Simulation summary

Sr3Hg9TeS11 in P1, triclinic | HSE06 | computed band gap 2.06 eV
bismuth vanadium bromide (Bi3V2Br4) in P-1, triclinic | r2SCAN+rVV10 | net moment 0.00 μB/atom
LiCu2PS4 in Pmn21, orthorhombic | DD-RSH-CAM with spin-orbit coupling | computed band gap 3.32 eV
Al2Si2O7 in Aea2 | r2SCAN | energy of formation -3.10 eV/atom; vs lab value: Al2Si2O7 (metakaolinite): formation enthalpy = -3341 kJ/mol (298 K)
Tl3SbS3 in R3m, rhombohedral | HSE06 with spin-orbit coupling where it matters, averaged at 300 K, over all directions | mean hole mass in HSE06 0.59 mₑ; vs lab value: hole mass = 0.196 m_e (light holes, 10 K, from exciton line shapes in wavelength-modulated reflection)
ordered LiInTe0.5Se1.5 in Pm, monoclinic | r2SCAN+rVV10 | density 5.53 g/cm³ | energy above competing phases 69 meV/atom | cohesive energy 3.27 eV/atom
nickel thorium oxide (Ni18ThO20) in P4/nmm, tetragonal | r2SCAN+U | bulk modulus 202 GPa
nickel palladium boride (Ni14Pd2B) in I4/mmm, tetragonal | r2SCAN (remark: the magnetic order is undecided) | net moment 0.53 μB/atom
ordered Mg0.5Cd0.5BeS2 in Pc, monoclinic | r2SCAN | energy of formation -1.19 eV/atom
potassium indium chloride (KIn3Cl4) in R3m, rhombohedral, (11-23) slab | r2SCAN+rVV10 | surface energy 0.26 J/m2
Ba2(BO3)I in P-3m1, trigonal | an estimate of Ce³⁺'s light (r2SCAN+U ΔSCF and a learned potential's force constants) | estimated Stokes shift of Ce³⁺ 0.49 eV | estimated width of each of Ce³⁺'s two emission bands at 300 K 270 meV
YCuO2 in C2/m | r2SCAN+U | shear modulus 26 GPa | Young's modulus 71 GPa
TiBeSi in Pnma, (013) surface | r2SCAN | surface energy 2.12 J/m2
hafnium ruthenium oxide (Hf15RuO32) in P1, triclinic | r2SCAN | volume 11.5 Å³/atom
Ba5SrMg2Si4O16 in P3m1 | a fit to the RPA's screening (on r2SCAN's bands) | inverse range of the screening 1.41 Å⁻¹
LiZr2Ta2C3O2 (001) in P2/m, monoclinic | r2SCAN | work function 1.20 eV
NaSiAsTe (010) in Pca21, orthorhombic | r2SCAN | ionization energy 4.11 eV
intermetallic VMo7PdAu3 in C2/m, monoclinic | r2SCAN | energy of formation -0.01 eV/atom
potassium barium copper phosphide (KBa8Cu8P8) in P-3m1, trigonal | r2SCAN+rVV10 | volume 24.6 Å³/atom
CoPtP in Pnma, (011) surface, no spin | r2SCAN | work function 4.88 eV
strontium hafnium oxide (Sr4HfO6) in R-3c, rhombohedral | r2SCAN | net moment 0.00 μB/atom
Mg2PBr in R-3m, rhombohedral | r2SCAN | density 3.07 g/cm³ | energy above competing phases 81 meV/atom | cohesive energy 3.11 eV/atom
Cs2Ge2Si2O9 in P-3, trigonal | r2SCAN | shear modulus 12 GPa | Young's modulus 32 GPa
NiIr3Pt3Au3 in R-3m | r2SCAN | net moment 0.00 μB/atom
strontium calcium zirconium nitride (SrCa2Zr6N9) in C2/m, monoclinic | r2SCAN | bulk modulus 196 GPa
magnesium indium nitride (MgIn2N2) in R-3m, rhombohedral | r2SCAN | volume 14.5 Å³/atom
intermetallic TiAl12 (0001) in P63/m, hexagonal | RPBE | adsorption energy of N by RPBE -0.99 eV
Ag31Cu(SO4)8Te8 in R3, gap: HSE06, wavelength: 589, thickness: 500 | r2SCAN with independent particles and HSE06's gap, where absorption reaches 1 per μm (remark: 0.69 eV above the gap) | photon energy at which absorption reaches 1 per μm 2.39 eV
KNa11BiNb3O16 in Cm, monoclinic, neutral O monovacancy, O-rich | r2SCAN | defect formation energy 2.12 eV
CsNa2Ba2H5I2 in I4/mmm | r2SCAN | net moment 0.00 μB/atom
Be2SiC2 in P42/nmc | r2SCAN+rVV10 | net moment 0.00 μB/atom
tantalum mercury carbide (Ta2HgC) in P63/mmc, hexagonal, (10-10) slab | r2SCAN+rVV10 | work function 4.38 eV